DFT results

crystal & symmetry & case & method & result & expt. \\
\hline
BiSnCuAu & No. 156 & - & LDA & density of states within about 0.2 eV of the Fermi level 0.431 states/eV per atom; mean Fermi velocity 8.295 10⁵ m/s & - \\
TaNbAl6 & C2/m & (010) surface, 9.6 Å film & PBE & density of states within about 0.2 eV of the Fermi level 0.436 states/eV per atom & - \\
In$_4$Au(100) surface & No. 12 & 6.0 Å thick film & AM05 & density of states within about 0.2 eV of the Fermi level 0.442 states/eV per atom & - \\
Li & - & thin (110)-oriented layer, thickness ≈ 7 Å, Ca substituted for the outermost Li & LDA & density of states within about 0.2 eV of the Fermi level 1.370 states/eV per atom & - \\
fcc Ni(111) surface & - & 10.2 Å thick film & LDA (VWN) & density of states within about 0.2 eV of the Fermi level 1.881 states/eV per atom; spin polarisation near the Fermi level -80.94 %; largest spin moment on one atom 0.683 μB & - \\
ScBC & - & thin (11$\bar{2}$0)-oriented layer, thickness ≈ 7 Å, Y substituted for the outermost Sc & PBEsol & density of states within about 0.2 eV of the Fermi level 0.367 states/eV per atom & - \\
ordered Sn$_{0.5}$Ge$_{0.5}$(10$\bar{1}$0) surface & No. 164 & hydrogen-terminated film, 7.4 Å thick & PBE & density of states within about 0.2 eV of the Fermi level 0.052 states/eV per atom; surface energy relative to the bulk and H2 molecules 0.278 J/m² & - \\
C38-type AlMnGe(100) surface & - & 5.8 Å thick film & vdW-DF2 & density of states within about 0.2 eV of the Fermi level 0.820 states/eV per atom; spin polarisation near the Fermi level -23.06 %; largest spin moment on one atom 2.905 μB & - \\
CoFe & Pm-3m & (110) surface, 6.0 Å film & LDA & density of states within about 0.2 eV of the Fermi level 0.784 states/eV per atom; spin polarisation near the Fermi level -53.77 %; largest spin moment on one atom 2.800 μB & - \\
ZrHfN & No. 31 & - & r2SCAN & density of states within about 0.2 eV of the Fermi level 0.407 states/eV per atom & - \\
TiSi$_2$ & - & thin (001)-oriented layer, thickness ≈ 8 Å, Nb substituted for the outermost Ti & PBE & density of states within about 0.2 eV of the Fermi level 0.771 states/eV per atom & - \\
Ga$_2$Zr$_3$(100) surface & No. 127 & 3.6 Å thick film & PBEsol & density of states within about 0.2 eV of the Fermi level 1.563 states/eV per atom & - \\
MnNiAl & P63/mmc & (11-20) surface, 4.1 Å film & LDA & density of states within about 0.2 eV of the Fermi level 1.157 states/eV per atom; spin polarisation near the Fermi level -36.80 %; largest spin moment on one atom 3.297 μB & - \\
ordered PtGe$_{0.5}$Si$_{0.5}$ & - & thin (001)-oriented layer, ≈11-Å-thick layer, indices in the ordered crystal's lattice basis & PBEsol & density of states within about 0.2 eV of the Fermi level 0.381 states/eV per atom & - \\
CrB-type VB(001) surface & - & 7.4 Å thick film & PW91 & density of states within about 0.2 eV of the Fermi level 0.431 states/eV per atom & - \\
rock-salt CdO(001) surface & - & 14.1 Å thick film & PBE & density of states within about 0.2 eV of the Fermi level 0.048 states/eV per atom & - \\
W2Mo & I4/mmm & - & WC & density of states within about 0.2 eV of the Fermi level 0.521 states/eV per atom & - \\
rock-salt ScC & Fm-3m & (001) surface, 18.5 Å film & WC & density of states within about 0.2 eV of the Fermi level 0.763 states/eV per atom & - \\
ordered Hf$_{0.5}$Zr$_{0.5}$N & No. 123 & - & rVV10 & density of states within about 0.2 eV of the Fermi level 0.311 states/eV per atom; mean Fermi velocity 9.989 10⁵ m/s & - \\
Ga$_2$InAu$_2$ & - & thin (0001)-oriented layer, ~13 Å thick, indexed on the ordered crystal's axes, outermost Ga replaced by Ge & PBEsol & density of states within about 0.2 eV of the Fermi level 0.447 states/eV per atom & - \\
bcc Fe & No. 229 & - & LDA & density of states within about 0.2 eV of the Fermi level 0.992 states/eV per atom; mean Fermi velocity 4.131 10⁵ m/s; spin polarisation near the Fermi level 40.71 %; largest spin moment on one atom 2.056 μB & ordered moment = 2.2 μB (for Fe, neutron scattering) \\
RuPt & P-6m2 & (11-20) surface, 5.5 Å film & r2SCAN & density of states within about 0.2 eV of the Fermi level 1.593 states/eV per atom & - \\
Ni$_4$CoFe$_5$(110) surface & No. 10 & 4.3 Å thick film & PBEsol & density of states within about 0.2 eV of the Fermi level 1.087 states/eV per atom; spin polarisation near the Fermi level -68.42 %; largest spin moment on one atom 2.840 μB & - \\
1H-AlCaSi & No. 187 & - & r2SCAN & density of states within about 0.2 eV of the Fermi level 0.320 states/eV per atom; mean Fermi velocity 6.867 10⁵ m/s & - \\